Computed values

We ran r²SCAN on tristrontium aluminate (#161) and found that its volume is 15.3 Å³ per atom.
We ran r²SCAN+rVV10 on NiCd2In (P63/mmc) and found that its enthalpy of formation is -0.06 eV atom⁻¹.
When Sc3TlO (#221) is calculated with r²SCAN+rVV10, the enthalpy of formation is -1.58 eV atom⁻¹.
When the Mn2FeSi (110) surface (#216) is calculated with RPBE (remark: on (110), next to Fe and Mn), the dissociative adsorption barrier of gas-phase N2 (RPBE) is 0.76 eV, the transition-state energy E_TS for dissociative adsorption of N2 with the RPBE functional is 0.76 eV and the RPBE dissociative adsorption energy of N2 (adjacent fragments) is 0.37 eV.
When the KYCu2O4 (001) surface (#123) is calculated with r²SCAN, the surface energy per unit area is 0.55 J/m^2.
When CaZn2P2 (P-3m1) is calculated with r²SCAN+rVV10, the ρ_calc is 4.11 g/cm³, the energy relative to competing phases is -105 meV atom⁻¹ and the cohesive energy (E_coh) is 3.38 eV atom⁻¹.
When the CuGa3As2Te2 (001) surface (#115) is calculated with RPBE, the RPBE-calculated adsorption energy E_ads for CO is -0.57 eV.
We ran r²SCAN on a neutral Co monovacancy (VCo) in Mn3Co4Al (#139) and found that its vacancy-induced change in total magnetic moment is 3.3 μB.
We ran r²SCAN on ordered CsSe0.5S0.5 (#157) and found that its bulk modulus B_0 is 14 GPa.
When MnMo7S16 (Amm2) is calculated with r²SCAN+rVV10 (remark: the magnetic order is undecided), the maximum local moment m_max is 1.82 μB, the saturation magnetisation μ_0M_s is 0.03 T and the FM stabilisation energy against the most favourable competing order is 0.0 meV per magnetic atom.
When Sr3PaO6 (P21/c) is calculated with r²SCAN, the ρ_calc is 5.91 g/cm³, the energy relative to competing phases is 72 meV atom⁻¹, the cohesive energy (E_coh) is 6.05 eV atom⁻¹ and the DOS(E_F) is 0.56 per eV per atom.
We ran r²SCAN+rVV10 on the (10-1) surface of Hf7TiO16 (P1) and found that its surface energy per unit area is 1.61 J/m^2.
When AgSbSe (#62) is calculated with r²SCAN+rVV10, the shear modulus is 8 GPa and the E is 24 GPa.
We ran HSE on magnesium gallium selenide (#82) and found that its calculated band gap E_g is 2.97 eV. As measured, it has a band gap of 2.96 eV (defect chalcopyrite-like, tetragonal, powder, 300 K, UV-Vis-NIR diffuse reflectance).
When RuRh4 (#166) is calculated with r²SCAN, the magnetic moment per atom is 0.00 μB per atom.
We ran r²SCAN on NiGaO3 (P-1) (remark: the magnetic order is undecided) and found that its magnetic moment per atom is 0.00 μB per atom.
When UWSi (Pnma) is calculated with r²SCAN, the elongation ratio of the Wulff shape is 1.02, the Wulff shape flatness is 1.03, the fractional area of the dominant set of symmetry-equivalent faces on the Wulff polyhedron is 37 %, the average surface energy γ_avg of the Wulff particle is 2.08 J/m^2, the formation energy of a 5 nm nanoparticle is -0.015 eV atom⁻¹ and the sphericity of the equilibrium crystal shape is 0.95.
When Cu (Fm-3m) is calculated with GGA-PBEsol, the magnetic moment per atom is 0.00 μB per atom.
When cubic lanthanum(III) oxide (#206) is calculated with r²SCAN+rVV10, the shear modulus is 42 GPa and the E is 113 GPa.
When Dy3InSe2 (Immm) is calculated with r²SCAN+rVV10, the bulk modulus B_0 is 74 GPa.
We ran r²SCAN+U+rVV10 on CrOCl (Pmmn) and found that its interlayer sliding barrier is 4.18 meV Å⁻².
We ran r²SCAN on CdPuO4 (C2/m) and found that its ρ_calc is 9.36 g/cm³, its energy relative to competing phases is 66 meV atom⁻¹ and its cohesive energy (E_coh) is 4.76 eV atom⁻¹.
We ran r²SCAN on Sc4Pd2In5 (#10) and found that its elongation ratio of the Wulff shape is 1.02, its Wulff shape flatness is 1.014, its fractional area of the dominant set of symmetry-equivalent faces on the Wulff polyhedron is 18 %, its average surface energy γ_avg of the Wulff particle is 1.13 J/m^2, its formation energy of a 5 nm nanoparticle is -0.472 eV atom⁻¹ and its sphericity of the equilibrium crystal shape is 0.95.
We ran r²SCAN+rVV10 on ordered ZrIn0.8Al0.2 (#123) and found that its elongation ratio of the Wulff shape is 1.19, its Wulff shape flatness is 1, its average surface energy γ_avg of the Wulff particle is 1.62 J/m^2, its formation energy of a 5 nm nanoparticle is -0.180 eV atom⁻¹ and its sphericity of the equilibrium crystal shape is 0.92.
When Tl2Cu2SnTe4 (Fmm2) is calculated with the study of doping limits (r²SCAN+rVV10, against HSE06's band edges), the n-type Fermi-level pinning position below the conduction band edge is 0.18 eV, the E_F − E_V at the p-type doping limit is 0.31 eV and the min(n-type doping limit below CBM, p-type doping limit above VBM) is 0.18 eV.
When RbBiGeS4 (#14) is calculated with r²SCAN, the volume is 28.3 Å³ per atom. In the lab, it shows a volume of 27.41 Å³/atom (153 K, diffraction).
We ran r²SCAN on interstitial He in SrPt2O4 (I41/a) and found that its binding energy for single-He insertion is -1.29 eV, its V(host + one He atom) − V(host) is 9.5 Å³ and its change in total magnetic moment of the cell on adding one He atom is 0.06 μB.
We ran r²SCAN on Pd2CdIn2 (#164) and found that its enthalpy of formation is -0.50 eV atom⁻¹.
We ran r²SCAN on the (112) surface of Cu6Al5 (Cmm2) and found that its surface energy per unit area is 1.36 J/m^2.
We ran r²SCAN on ordered GaTe0.25Se0.75 (#186) and found that its shear modulus is 14 GPa and its E is 35 GPa.
We ran r²SCAN on HoZrPt6 (P4/mmm) (remark: 4f moments left out) and found that its magnetic moment per atom is 0.00 μB per atom.
When SrTb2O4 (Pnma) is calculated with r²SCAN, the shear modulus is 66 GPa and the E is 168 GPa.